Calculations on the (11-20) surface of TlYS2 [R-3m] (7.9 Å film) with HSE06@PBE yield a calculated energy gap of 2.52 eV. Calculations on LiC [Immm] with r2SCAN yield an ε∞ (isotropic average) of 3.138 and an isotropically averaged refractive index n(λ → ∞) of 1.772. With r2SCAN, we obtain for an isolated sheet of ordered Hf0.75Zr0.25S2 a harmonic mean of the directional hole effective masses of 0.272 m_0. Calculations on a (100)-oriented monoclinic ordered Cs0.5Na1.5O surface [C2/m] (20.1 Å thin film) with PBEsol yield a valence band maximum below the vacuum level of 2.84 eV. Calculations on an isolated sheet of hexagonal TaSe2 [P63/mmc] (3 monolayers) with PBE+D3(BJ) yield a workfunction of 5.41 eV. In experiments on TaSe2 (P63/mmc), the work function is 5.5 eV (film, 4 layers, in-situ ultraviolet photoemission). Calculations on a neutral O vacancy (site 2 of 4) in Zr2GeSiO8 [Cmm2] (24-atom cell, from the pure elements) with PBE+rVV10L (remark: doubtful: it includes the strain energy of another functional's geometry) yield a defect formation enthalpy ΔHf of 3.63 eV. With EAM (force field), we obtain for a (101)-oriented C16 NiZr2 surface (8.0 Å thin film) a specific surface energy of 1.90 J/m^2. Calculations on a film with its surfaces parallel to the (001) planes of MoGe2 (around 12 Å in thickness) with r2SCAN yield a calculated energy gap of 0.00 eV. Calculations on a film with its surfaces parallel to the (311) planes of Sr (approximately 8 Å thick, with Cs on the outermost Sr sites) with PBE yield a density of states N(E) averaged over approximately EF ± 0.2 eV of 1.346 states/eV per atom. Calculations on a neutral Se monovacancy (V_Se) in a sheet of GaSe (36 atoms/cell) with PBE yield a valence band maximum below the vacuum level of 5.44 eV. Calculations on HfZrBr3Cl5 [P1] with PET-MAD-S 1.6+D3(BJ) (machine-learned potential) yield a volume of 29.4 Å³ per atom. With PBE, we obtain for SnGe4C [P3m1] a volume of 22.5 Å³ per atom. With PBE, we obtain for a (001)-oriented cubic ordered InP0.5As0.5 surface [P213] (7.4 Å thin film) (remark: doubtful: the cells may differ in a second way, such as a distortion that only some of them made, so their differences needn't come from the stated change) an electron affinity of 4.03 eV. With PBEsol, we obtain for a (11-20)-oriented rhombohedral ordered AlAs0.5Sb0.5 surface [R3m] (10.5 Å thin film) a specific surface energy of 0.64 J/m^2. With LDA, we obtain for monoclinic Co3SrBa2O6 [C2] (remark: doubtful) a density of states N(E) averaged over approximately EF ± 0.4 eV of 0.658 states/eV per atom and a spin polarisation near the Fermi level of -59.72 %. With rev-vdW-DF2, we obtain for a neutral Ge-on-Sn antisite (next to 4 Ge) in SnSiGe2 [P3m1] (32-atom cell) a density of states N(E) averaged over approximately EF ± 0.4 eV of 0.103 states/eV per atom. With PBEsol, we obtain for a Ga atom occupying a Si lattice site (Ga_Si) (site 6 of 6) in orthorhombic ordered Ge0.25Si0.75 [Pmm2] (5.56% Ga-doped) a lattice parameter a of 3.888 angstrom, a unit-cell edge length b of 11.62 angstrom, a unit cell dimension c of 5.514 angstrom and a relative change in mean atomic volume of 0.538 %. Calculations on a neutral B vacancy in w-BN [P63mc] (48-atom cell) with PBE yield a total magnetization of the cell of 3 Bohr magnetons and a largest on-site spin moment of 0.350 Bohr magnetons. Calculations on the neutral C interstitial (C_i) in fcc Ru (27 atoms/cell) with LDA yield a displacement d_max of the most displaced host atom of 0.103 angstrom. With PBE, we obtain for a sheet of WSSe (remark: doubtful) a valence band maximum below the vacuum level of 5.80 eV. Calculations on rhombohedral Sn2K2O3 [R-3m] with PBE yield a calculated energy gap of 0.87 eV. Calculations on monoclinic Mo3VTe8 [Pm] with rVV10 yield a volume of 26.1 Å³ per atom. Calculations on an isolated sheet of monoclinic ordered SnSe1.25S0.75 [Cm] (2 monolayers) with HSE06@PBE yield a calculated Eg (direct) of 1.584 eV. Calculations on Cu substituting for Mg (site 2 of 2) in Mg3B2O6 [Pnnm] (1 in 12) with PBEsol yield a ΔE_sub of 5.12 eV.